First-principles data

1. neodymium niobium nitride (NdNbN2) in #227: PBE volume per atom 13.3 A^3/atom
2. MgSb2O4 in #139: r2SCAN+rVV10 volume per atom 14.0 A^3/atom
3. BiSF in #198: PBE volume per atom 21.6 A^3/atom
4. silver fluoride (Ag3F8) in #14: r2SCAN volume per atom 13.6 A^3/atom; vs lab value: volume = 13.71 Å³/atom (diffraction)
5. rubidium cobalt fluoride (Rb3CoF6) in #12, without spin polarization: r2SCAN+U volume per atom 17.4 A^3/atom
6. CsAsF6 in R-3: PBE0 volume per atom 18.6 A^3/atom
7. claudetite II (As2O3): HSE06+D3 volume per atom 15.9 A^3/atom; vs lab value: volume = 15.41 Å³/atom (diffraction)
8. gallium tin bromide (Ga2SnBr8) in #12: rev-vdW-DF2 volume per atom 34.1 A^3/atom